Computed values

rock-salt caesium iodide / DFT (PBEsol) / calculated density 3.860 g/cm^3 / mean NN distance 3.823 Å / a 7.646 Å / average distance from the Cs site to its 6 nearest neighbors 3.823 Å; vs experiment: a = 7.66 Å (β, rock-salt); CsI (cubic, Pm-3m): density = 4.51 g/cm³ (298 K)
Ta₃WC₂ [P3m1, No. 156] / DFT (r2SCAN) / frequency of the lowest Γ-point optical mode (negative values denote imaginary frequencies) 72.99 1/cm
zinc-blende cadmium(II) selenide / DFT (PBE) / average volume per atom 29.6 Å3/atom; vs experiment: CdSe (P63mc): volume = 28.05 Å³/atom (diffraction)
TiRu₂Ga [P4/mmm, No. 123] / DFT (PBEsol) / elastic-constant Debye temperature TD 445.6 K
MoP [P-6m2] / DFT (PBEsol) / average DOS within approximately ±0.2 eV of the Fermi level 0.383 states/eV per atom / average band velocity magnitude at EF 6.318 10⁵ m/s / direction-averaged ωp 5.547 eV / unscreened plasma energy in the basal plane 5.249 eV / free-carrier plasma energy in the c direction 6.098 eV / mean ρ0 × λ over crystal directions 11.07 10⁻¹⁶ Ω m²
OsSi [Pm-3m] / DFT (LDA) / average volume per atom 12.4 Å3/atom; vs experiment: OsSi (P213): volume = 13.22 Å³/atom (diffraction)
rhombohedral elemental antimony [R3̄m, No. 166], under 1 GPa / DFT (LDA) (remark: doubtful) / average DOS within approximately ±0.2 eV of the Fermi level 0.074 states/eV per atom
KLiBr2 [P4/mmm] / PBE+D3 / average volume per atom 29.6 Å3/atom